{"formula": "tetragonal CsCuNa2S2", "sg": "I4/mmm, #139", "xc": "HSE12", "calculated lowest direct bandgap [eV]": 4.195}
{"formula": "cubic AlMg6O8", "sg": "Fm-3m, #225", "case": "neutral O vacancy (5-fold site), 60 atoms per supercell, pure elements as reference", "xc": "rev-vdW-DF2", "remark": "doubtful: it includes the strain energy of another functional's geometry", "energy of formation [eV]": 1.0}
{"formula": "tetragonal CaPt3Sc2", "sg": "P4/mmm, #123", "xc": "LDA", "remark": "doubtful: it includes the strain energy of another functional's geometry", "ΔE_f [eV atom⁻¹]": -1.2}
{"formula": "cubic PuZn2", "sg": "Fd-3m, #227", "xc": "LDA", "remark": "doubtful: it includes the strain energy of another functional's geometry", "ΔE_f [eV atom⁻¹]": -0.2}
{"formula": "orthorhombic Cu2Ir5", "sg": "Immm, #71", "xc": "LDA", "electronic density of states near the Fermi level (within about 0.4 eV) [states/eV per atom]": 0.958}
{"formula": "monoclinic La3Pt2Si4", "sg": "C2/m, #12", "xc": "PET-OMat-S (machine-learned potential)", "arithmetic mean of the Voigt and Reuss shear moduli [GPa]": 45.04, "modulus of elasticity (Hill average) [GPa]": 116.4, "Poisson's ratio ν_H in the Hill approximation": 0.292, "longitudinal wave speed c_L in a polycrystal [km s⁻¹]": 4.487, "aggregate shear-wave velocity V_S [km s⁻¹]": 2.431, "Debye temperature from elastic wave velocities [K]": 287.1}
{"formula": "TaO2", "sg": "P21/c", "xc": "r²SCAN", "average volume per atom [Å^3/atom]": 12, "lab value": "TaO2 (I41/a): volume 11.31 Å³/atom (diffraction)"}
{"formula": "hexagonal AlCMoTi", "sg": "P63mc, #186", "xc": "HISS", "electronic density of states near the Fermi level (within about 0.2 eV) [states/eV per atom]": 0.334}
{"formula": "orthorhombic ordered Mg0.2Hg0.8Se0.2Te0.8", "sg": "Imm2, #44", "case": "neutral Te vacancy (site 3 of 4), 30 atoms per supercell, pure elements as reference", "xc": "HSE06", "remark": "doubtful: it includes the strain energy of another functional's geometry", "energy of formation [eV]": 2.0}
{"formula": "rhombohedral Bi3Se4", "sg": "R-3m, #166", "case": "two-dimensional crystal, 1 ML", "xc": "r²SCAN+D3(BJ)", "remark": "doubtful", "E_vac − E_F [eV]": 4.6}
{"formula": "cubic RhSc2Zn (110) surface", "sg": "Fm-3m, #225", "case": "slab thickness = 9.2 Å", "xc": "r²SCAN+rVV10", "E_vac − E_F [eV]": 3.7}
{"formula": "orthorhombic AgCuO4Ru", "sg": "Imma, #74", "case": "neutral Ag-on-Ru antisite, calculated in a cell of 28 atoms", "xc": "r²SCAN+D3(BJ)-ATM", "remark": "doubtful", "electronic density of states near the Fermi level (within about 0.4 eV) [states/eV per atom]": 0.389, "spin polarization ratio near the Fermi energy [%]": 12.87, "net spin magnetic moment per cell [μ_B]": 3.168, "largest single-site spin moment (m_max) [μ_B]": 1.429}